* monoclinic CaFe2SiO6 (C2): r2SCAN+U formation energy from the elements -2.51 eV atom⁻¹
* bracewellite (chromium oxyhydroxide): GGA-PBE calculated min. direct gap 1.64 eV
* tetragonal sodium beryllium phosphate (I-4): DD-r2SCANH difference between the lowest direct and fundamental band gaps (E_dir − Eg) in DD-r2SCANH 0.09 eV
* monoclinic KCuAu2S2 (P2/c): r²SCAN cell volume per atom 25.4 Å^3/atom
* Ba2MnTcO6 (P-3m1): r2SCAN+U ρ 6.04 g/cm3
* CeRh3B (Pm-3m), (111) surface: r²SCAN surface energy γ 1.90 J/m^2
* tetragonal MoPO4 (P4122): r2SCAN+U formation energy from the elements -2.26 eV atom⁻¹
* β-molybdenum disilicide (P6222): GGA-PBE cell volume per atom 13.5 Å^3/atom; vs lab value: MoSi2 (I4/mmm): volume 13.42 Å³/atom (diffraction)
* orthorhombic NaPbIF2 (Cmcm): HSE06+D3 calculated min. direct gap 4.23 eV, ρ 6.12 g/cm3, energy relative to competing phases 24 meV/atom
* tetragonal GdBiTe (P4/nmm): r²SCAN cell volume per atom 30.4 Å^3/atom
* orthorhombic MnCoB (Fmmm): r²SCAN largest atomic magnetic moment 2.85 Bohr magnetons, saturation magnetization 0.80 T, modulus of the electron spin polarization P(EF) 52 %, lowest energy among non-FM spin configurations, referenced to FM -25 meV per magnetic atom
* orthorhombic Y3SbTe2Cl2 (Cmmm): r²SCAN electronic contribution to the dielectric constant from r2SCAN 7.17